HSE06 gives Ba2 Hf1 O6 Ru1 [#123] (remark: not the ground state) a largest local spin magnetic moment μ$_{spin}$ of 1.553 μ_B. LDA predicts that monoclinic PdNiAuAg [Cm, monoclinic] has a largest local spin magnetic moment μ$_{spin}$ of 0.368 μ_B. r²SCAN predicts that a neutral Sb vacancy in Li6SbAs [R-3m] (32-atom cell) has a largest local spin magnetic moment μ$_{spin}$ of 0.026 μ_B. TPSS predicts that rhombohedral Bi$_2$FeAlO$_6$ [R3, rhombohedral] has a largest local spin magnetic moment μ$_{spin}$ of 3.987 μ_B. PBEsol gives the (101) facet of tetragonal CsMn$_2$P$_2$ [I4/mmm, tetragonal] (film thickness 3.6 Å) a largest local spin magnetic moment μ$_{spin}$ of 2.896 μ_B. PBEsol predicts that a neutral Sc vacancy in ScInN2 [P3m1] (under -2% of biaxial strain in the (0001) plane, 36-atom cell) has a largest local spin magnetic moment μ$_{spin}$ of 0.547 μ_B. mBJ gives aluminum on the lead site in tetragonal PbSi$_2$N$_4$ [I-42d, tetragonal] (1-in-4 replacement) a largest local spin magnetic moment μ$_{spin}$ of 0.084 μ_B. HSE06 gives a 2D slab of monoclinic NiPS$_4$ [C2/m, monoclinic] (1 layer thick) a largest local spin magnetic moment μ$_{spin}$ of 1.060 μ_B. LDA predicts that tetragonal MnAl$_2$O$_4$ [I4$_1$/amd, tetragonal] has a largest local spin magnetic moment μ$_{spin}$ of 4.284 μ_B. As measured, MnAl2O4 (spinel, Fd-3m) has an ordered moment of 3.58 μB (for Mn, 4.2 K, tetrahedral site, inversion 0.042, not corrected for inversion, neutron diffraction). LDA+U gives CuLiNaO8W2 [P1] a largest local spin magnetic moment μ$_{spin}$ of 0.705 μ_B. LDA predicts that a sheet of scacchite (MnCl2) [R-3m] (1 layer) (remark: not the ground state) has a largest local spin magnetic moment μ$_{spin}$ of 4.301 μ_B. r²SCAN gives CrVO$_4$-III a largest local spin magnetic moment μ$_{spin}$ of 2.821 μ_B. Experiment gives it an ordered moment of 2.1 μB (powder, for Cr, 4.2 K, low-resolution neutron diffraction). r²SCAN predicts that γ-Ni$_2$SiO$_4$ has a largest local spin magnetic moment μ$_{spin}$ of 1.660 μ_B. Measurements on Ni2SiO4 (Pnma) find an ordered moment of 2.03 μB (for Ni, 2 K, neutron powder diffraction). SCAN predicts that a sheet of SnCrTe3 has a largest local spin magnetic moment μ$_{spin}$ of 3.108 μ_B. PBEsol+U predicts that bismuth on the manganese site in rutile MnF$_2$ [P4$_2$/mnm, tetragonal] (1-in-8 replacement) has a largest local spin magnetic moment μ$_{spin}$ of 4.691 μ_B. LAK gives ZrVH4 [R-3m] (remark: doubtful) a largest local spin magnetic moment μ$_{spin}$ of 1.789 μ_B. r2SCAN+rVV10 gives a 2D slab of rhombohedral TiCrI$_6$ [R3, rhombohedral] (2-layer stack) a largest local spin magnetic moment μ$_{spin}$ of 3.177 μ_B. r²SCAN predicts that monoclinic NiP$_2$O$_6$ [C2/c, monoclinic] has a largest local spin magnetic moment μ$_{spin}$ of 1.756 μ_B. PBE gives cubic Co$_3$O$_4$ a largest local spin magnetic moment μ$_{spin}$ of 2.287 μ_B. Measurements on Co3O4 (Fd-3m) find an ordered moment of 3.02 μB (normal spinel, for Co). PBE gives a 2D slab of ordered VCl$_{1.5}$Br$_{1.5}$ a largest local spin magnetic moment μ$_{spin}$ of 1.770 μ_B. r²SCAN gives rhombohedral VF$_3$ [R-3c, rhombohedral] a largest local spin magnetic moment μ$_{spin}$ of 1.883 μ_B. LDA (VWN) predicts that a 2D slab of monoclinic MnZnBr$_4$ [P2/m, monoclinic] (1 layer thick) has a largest local spin magnetic moment μ$_{spin}$ of 4.408 μ_B. RPBE gives a (110)-oriented film of HfNiSi (thickness t ≈ 10 Å (ordered-cell indices), V substitution at the outermost Hf sites) a largest local spin magnetic moment μ$_{spin}$ of 1.154 μ_B. PBE gives tetragonal spinel Mn$_3$O$_4$ (remark: not the ground state) a largest local spin magnetic moment μ$_{spin}$ of 3.783 μ_B. In the lab, it shows an ordered moment of 3.78 μB (hausmannite, for Mn, 29 K, tetrahedral A site). PBEsol0 gives germanium on the gallium site (site 2 of 8) in trigonal Ga$_8$Te$_2$Se$_3$S$_3$ [P3m1, trigonal] (1-in-24 replacement) a largest local spin magnetic moment μ$_{spin}$ of 0.112 μ_B. PBEsol+U predicts that perovskite RbMnF$_3$ [Pm-3m, cubic] (remark: not the ground state) has a largest local spin magnetic moment μ$_{spin}$ of 4.530 μ_B. LDA predicts that a (110)-oriented film of Cu (~10 Å thick, outermost Cu replaced by Ni) has a largest local spin magnetic moment μ$_{spin}$ of 0.295 μ_B. PBEsol gives EuZn2P2 [P-3m1] a largest local spin magnetic moment μ$_{spin}$ of 6.676 μ_B. r²SCAN predicts that a 2D slab of orthorhombic Cr$_3$AlO$_4$Cl$_4$ [Amm2, orthorhombic] (2-layer stack) has a largest local spin magnetic moment μ$_{spin}$ of 2.911 μ_B. PBE+D3 gives N substituting for O (site 3 of 8) in SnSiO4 [P21] (1 in 16) a largest local spin magnetic moment μ$_{spin}$ of 0.853 μ_B. r²SCAN gives a sheet of Na2ReI4Br2 a largest local spin magnetic moment μ$_{spin}$ of 2.518 μ_B. r²SCAN gives the (100) facet of ferrotapiolite (FeTa$_2$O$_6$) (film thickness 9.6 Å) a largest local spin magnetic moment μ$_{spin}$ of 3.646 μ_B.